DFT results

Hf2TaWS8 (P3m1) by rVV10 -> N(E) within ~0.4 eV of EF 0.336 states/eV per atom, Voigt–Reuss–Hill shear modulus 29.02 GPa, Young's modulus (Voigt–Reuss–Hill average) 71.36 GPa, single-crystal elastic constant C11 144.8 GPa, single-crystal elastic constant C12 29.91 GPa, single-crystal elastic constant C13 13.23 GPa
Nb2TaV2Al (C2/m), [001], [010] shear strain component = +3% by DFT-PBEsol -> N(E) within ~0.2 eV of EF 0.940 states/eV per atom, strain-induced change in total energy 3.234 meV atom⁻¹, σ_shear 2.189 GPa
C14H24CoN2O15As4 (C2/c), with the lattice vectors of C14H24CoN2O15P4 by SCAN0 (remark: doubtful: the run may have ended in a false, metastable or unconverged electronic or spin state) -> calculated band gap 4.5 eV
AlB6Sb7 (R3) by PET-OMat-S (machine-learned potential) -> single-crystal elastic constant C44 61.75 GPa, νH 0.196, hardness (Vickers, empirical estimate) 9.981 GPa, longitudinal sound velocity vl (polycrystalline) 5.565 km s⁻¹, aggregate shear-wave velocity VS 3.424 km s⁻¹, θD^el 415.4 K
NaLiZnS2 (P3m1) by BLYP+D3 -> calculated minimum direct energy gap 2.029 eV [experimental value: NaLiZnS2 (alloy, P-3m1): band gap 3.41 eV (UV-Vis transmission)]
C2H5N11O2 (P-1), under 1.5 GPa by HSE06+D3 -> average volume per atom 10 Å^3/atom [experimental value: C2H5N11O2 (P-1) at ambient pressure: volume 10.44 Å³/atom (153 K, diffraction)]
NaAuS2 (C2/m) by DFT-PBEsol -> formation energy -0.5 eV atom⁻¹
Sr3MgFe2O9 (P-3m1), ε_biax = -3% in the (0001) plane by SOGGA11 -> harmonic mean of the directional hole effective masses 1.297 m_0, maximum local spin moment 2.142 μB
In2Al4P3Sb3 (P3m1), -3% equibiaxial strain in (0001), other strain components zero by SCAN0 -> calculated band gap 0.8 eV
Al4BNP4 (R3m) by DFT-r2SCAN -> mass density 2.580 g/cm³, average distance from each atom to its closest neighbor 2.111 angstrom, unit cell dimension a 3.579 angstrom, length of lattice vector c 44.67 angstrom, average distance from the Al site to the atoms in its nearest-neighbour shell 2.227 angstrom
ZrPd8 (I4/mmm) by SevenNet-l3i5 (machine-learned potential) -> single-crystal elastic constant C44 76.22 GPa, νH 0.361, longitudinal sound velocity vl (polycrystalline) 4.738 km s⁻¹, aggregate shear-wave velocity VS 2.207 km s⁻¹, θD^el 293.2 K
MnFePtNi5 (Amm2), +1% uniaxial strain along [100] by DFT-HSE06 -> total magnetic moment per atom 1.4 μB/atom